Computed values

crystal & space group & experiment & method & remark & ΔH_f [eV/atom] \\
\hline
MgCu2GeSeTe3 & Cm, No. 8 & - & PET-MAD-S 1.6+D3(BJ) (machine-learned potential) & - & -0.4 \\
TiSe2 & P21/c, No. 14 & - & MS0 & - & -1.0 \\
orthorhombic BaSiO3 & - & formation enthalpy -1608 kJ/mol, or -3.333 eV/atom (orthorhombic) & HSE & - & -3.1 \\
Mg2PbS3 & P-3m1, No. 164 & - & PET-MAD-S 1.6 (machine-learned potential) & - & -1.3 \\
PdZnAgCu & P4mm, No. 99 & - & GGA-PBEsol & - & -0.1 \\
ZnCd2S2Se & Imm2, No. 44 & - & GGA-PBEsol & - & -0.7 \\
BeHgS2 & P-4m2, No. 115 & - & DFT-LDA & - & -0.7 \\
CaTaN2 & R-3m, No. 166 & formation enthalpy -643.7 kJ/mol (powder, high-temperature oxide melt drop solution calorimetry) & PBEsol+SOC & doubtful: it includes the strain energy of another functional's geometry & -1.4 \\